Calculated properties

We ran DFT-LDA on SnGe3SSe3 (space group Pm) (at 2 GPa) and found that its calculated energy gap is 0.4 eV.

When YOI (space group P4/nmm) is calculated with PBE+D3(BJ), the calculated energy gap is 3.4 eV.

As measured, SiC (phase not stated) has a band gap of 3.26 eV. When 14H-SiC (space group P3m1) is calculated with HSE06@PBE, the calculated energy gap is 2.8 eV.

We ran PW91 on L10-ordered MnGa (at 3 GPa) and found that its calculated energy gap is 0.0 eV.

We ran HSE06@PBE on Y2Ga2AlInN6 (space group P1) (+1.5% uniaxial strain along [001], other dimensions held) and found that its calculated energy gap is 3.4 eV.

As measured, Bi2S3 (Pnma) has a band gap of 1.29 eV (powder, diffuse reflectance). We ran r2SCAN+D3(BJ) on bismuth sulphide (space group C2/m) and found that its calculated energy gap is 1.3 eV.

We ran DFT (PBEsol) on TaNb2C3 (space group Immm) and found that its calculated energy gap is 0.0 eV.

When AuZnP3 (space group C2/m) (+3% uniaxial strain along [100]) is calculated with DFT-LDA, the calculated energy gap is 0.0 eV.

When Mg6SnO7 (space group R-3m) is calculated with HSE06 hybrid DFT, the calculated energy gap is 0.7 eV.

Measurements on unstrained InGaO3 (β-Ga2O3 type, C2/m) find a band gap of 3.3 eV (approximate). We ran HSE06@PBE on InGaO3 (space group R-3) (-2.4% biaxial strain in the (0001) plane) and found that its calculated energy gap is 3.5 eV.

When Rb2PdCl4 (space group P4/mmm) (+1.6% biaxial strain in the (001) plane) is calculated with DFT (PBE), the calculated energy gap is 1.5 eV.

We ran PBEsol+U on Hg2SeTe (space group P3m1) and found that its calculated energy gap is 0.0 eV.

Experimentally, ZrO2 (Fm-3m) has a band gap of 5.8 eV (cubic fluorite, indirect). We ran GW (G0W0 from PBE) on cubic zirconium(IV) oxide and found that its calculated energy gap is 4.8 eV.

We ran DFT-LDA on HfSn2S3Se3 (space group Cm) and found that its calculated energy gap is 0.3 eV.

As measured, unstrained CdS (P63mc) has a band gap of 2.4 eV (295 K). When cadmium monosulfide (space group P63mc) (on the lattice of CdSe) is calculated with HSE06@PBE, the calculated energy gap is 1.8 eV.

We ran DFT (PBEsol) on Al4SnO8 (space group C2/m) (+1.5% biaxial strain in the (001) plane) and found that its calculated energy gap is 3.4 eV.

In experiments on MnBr2 (P-3m1), the band gap is 4.4 eV (film, 1 layer, 1.7 K, scanning tunnelling spectroscopy). When manganous bromide (space group C2/m) is calculated with DFT-LDA, the calculated energy gap is 1.2 eV.

We ran rVV10 on Sn4Ge4Te9S3 (space group P1) (-4.5% uniaxial strain along [100], other dimensions held) (remark: doubtful: the k-points may have missed a band edge, or a crossing of bands) and found that its calculated energy gap is 0.2 eV.

We ran BLYP on ordered Ta0.5Nb0.5Mo (space group C2/m) and found that its calculated energy gap is 0.0 eV.

When GeSi4C4Sn (space group Imm2) is calculated with r2SCAN meta-GGA, the calculated energy gap is 0.0 eV.

We ran HSE06@PBE on NaLiTaNbO6 (space group R3) and found that its calculated energy gap is 6.2 eV.

Measurements on Ta2O5 (orthorhombic) find a band gap of 4.1 eV. We ran HSE06@PBE on ditantalum pentoxide (space group Pmm2) and found that its calculated energy gap is 3.8 eV.

We ran PBEsol0 on ordered W0.25Mo0.75Se2 (space group Pmm2) (+3.6% shear strain between [100] and [010]) and found that its calculated energy gap is 1.9 eV.

We ran DFT (PBE) on Sn2GeSiO8 (space group Pm) (+1.5% biaxial strain in the (001) plane, other dimensions held) and found that its calculated energy gap is 0.8 eV.

We ran HSE06@PBE on GaAlAsP (space group Pm) (-1.5% uniaxial strain along [010]) and found that its calculated energy gap is 1.7 eV.

We ran DFT (PBE) on MnWO4 (space group P2/c) (spins ferromagnetic) and found that its calculated energy gap is 0.3 eV.

In experiments on Ba2ZrTiO6 (alloy, Pm-3m), the band gap is 3.3 eV (diffuse reflectance). We ran WC on Ba2ZrTiO6 (space group P4/mmm) and found that its calculated energy gap is 2.1 eV.

Measurements on In0.5Al0.5N (alloy, wurtzite, P63mc) find an optical gap of 2.56 eV (film, sputtered on sapphire, degenerate n-type 10^20-10^21 cm-3, Burstein-Moss shifted). We ran GW (G0W0 from PBE) on ordered In0.5Al0.5N (space group P3m1) (-3% uniaxial strain along [0001]) and found that its calculated energy gap is 1.6 eV.

We ran DFT (PBEsol) on Pb3Zn2S3Se2 (space group Cm) and found that its calculated energy gap is 1.0 eV.

We ran DFT (PBE) on Rb2KBiF6 (space group Fm-3m) and found that its calculated energy gap is 4.8 eV.

We ran DFT (PBE) on KScTi2O6 (space group Amm2) and found that its calculated energy gap is 2.6 eV.

When As2Sb2SeTe5 (space group Cm) is calculated with DFT (PBEsol) (remark: doubtful: the gap is so narrow that the bands may be crossed or inverted), the calculated energy gap is 0.1 eV.